First-principles data

HSE06 run on As1 Ta1 [#225] finished: volume = 17.7 Å³/atom
HSE06 run on Al1 Cu1 Te4 Zn2 [#40] finished: formation energy = -0.55 eV/atom
SCAN run on Bi2 S9 Si3 [#176] finished: hole mass (harmonic mean over directions) = 1.415 m_e
HSE12s run on Al3 Fe1 Rh2 [#123], +5.4% [100]/[001] shear strain finished: theoretical band gap = 0.00 eV
rev-vdW-DF2 run on B2 C8 Hg1 N8 [#164] finished: bulk modulus = 17 GPa
HLE17 run on ordered Ga0.375Al0.625P0.125As0.875 [#6] finished: theoretical smallest direct gap = 1.538 eV
PBEsol run on Al3 Pt2 U1 [#191] (remark: not the ground state) finished: lowest optical phonon at the zone centre (negative if imaginary) = 80.28 cm⁻¹
PBEsol run on Fe4 V3 [#139], biaxial ε_∥ = -1%, (001) plane (remark: doubtful) finished: lattice constant a = 2.848 Å, lattice constant c = 19.79 Å, density = 7.780 g/cm³, mean distance to the nearest neighbour = 2.434 Å, shortest distance from Fe to its first shell of neighbours = 2.429 Å, longest distance from Fe to its first shell of neighbours = 2.930 Å
PBEsol run on Na4MgSi2Se6 [C2], -3% uniaxial strain along [100] finished: volume = 22.9 Å³/atom
HSE06+D3(BJ) run on C23H6F10O2S2 [#2], at a pressure of 2 GPa finished: theoretical smallest direct gap = 1.706 eV
GW (G0W0@HSE06) run on C18H10Cl2O2S2 [#2] finished: theoretical smallest direct gap = 3.356 eV; vs lab value: optical gap 2.08 eV (295 K, optical spectroscopy)
MACE-MPA-0 (machine-learned potential) run on Hf1 Nb1 O8 Zr2 [#139] finished: elastic constant C44 = 46.10 GPa, Poisson's ratio (Hill average) = 0.333, longitudinal speed of sound in a polycrystal = 7.112 km/s, transverse speed of sound in a polycrystal = 3.561 km/s, elastic Debye temperature = 533.6 K
r2SCAN+D3(BJ) run on Pt1 Se4 Ta1 [#10], at a pressure of 1 GPa finished: lattice constant a = 5.833 Å, lattice constant b = 3.630 Å, lattice constant c = 6.254 Å, density = 8.676 g/cm³, mean distance to the nearest neighbour = 2.543 Å, shortest distance from Ta to its first shell of neighbours = 2.554 Å
PET-MAD-S 1.6 (machine-learned potential) run on HfTi3Si4 [Pmmm], -3% uniaxial strain along [100], other dimensions held finished: energy relative to the unstrained cell = 10.27 meV/atom, uniaxial stress, positive in tension = -7.489 GPa
HSE06 run on Cd1 Pb2 S3 [#139], biaxial ε_∥ = +0.5%, (110) plane finished: strain normal to the (110) plane = -0.122 %
HSE06 run on Li4 S4 Zr1 [#121] finished: volume = 22.0 Å³/atom